Computed values

formula, symmetry, system, lab value, method, average volume per atom [A^3/atom]
HgAg₂SiS₄, #121, -, -, r2SCAN, 22
Zn₂MgTe₃, #44, -, -, r2SCAN, 30
ScBiO₄, #109, -, -, HSE06, 13
Ca₂SF₂, #164, -, -, r2SCAN, 17
Ni₄Zr₂HfSb₄, #121, -, -, r2SCAN, 20
Co₅Fe₃, #65, -, -, r2SCAN, 11
Zr₇Ag₃₂SiSe₃₂, #121, -, -, HSEsol, 25
BiRh₃Mg₃, #166, -, -, r2SCAN, 18
BiTe₇S₁₆, #166, -, -, HSE06+D3, 23
Zr₄CN₃, #166, -, -, OFR2, 12
Na₂GeO₃, #36, -, volume = 13.78 Å³/atom (diffraction), r2SCAN, 14
Pa15NbN16, Im-3m, no spin, -, r2SCAN, 15
Ti₇Pb₁₆GeO₃₂, #8, -, -, r²SCANh, 18
Cu3Au-type Pt₃V, -, -, volume = 14.59 Å³/atom (diffraction), r2SCAN, 15
Al8SnGe7O28, P1, -, -, HSE06, 12
V₃In₁₂FeO₂₈, #44, -, -, r2SCAN, 12